DFT results

compound	space group	case	functional	result	lab value
gold	R-3m, no. 166	-	PET-OMat-S (machine-learned potential)	volume 18 Å^3/atom	Au (Fm-3m): volume = 16.88 Å³/atom (293 K, diffraction)
Sr2WTiO6	C2/m	-2.4% uniaxial strain along [100]	PBEsol+DMFT	theoretical Eg 0.0 eV	-
Cr6AgSe8	R-3, no. 148	on the lattice of Mo6AgSe8	OFR2	DOS within ~0.4 eV of EF 0.532 states/eV per atom	-
Mo6Ru7	R-3m, no. 166	-	optB88-vdW	DOS within ~0.4 eV of EF 1.094 states/eV per atom	-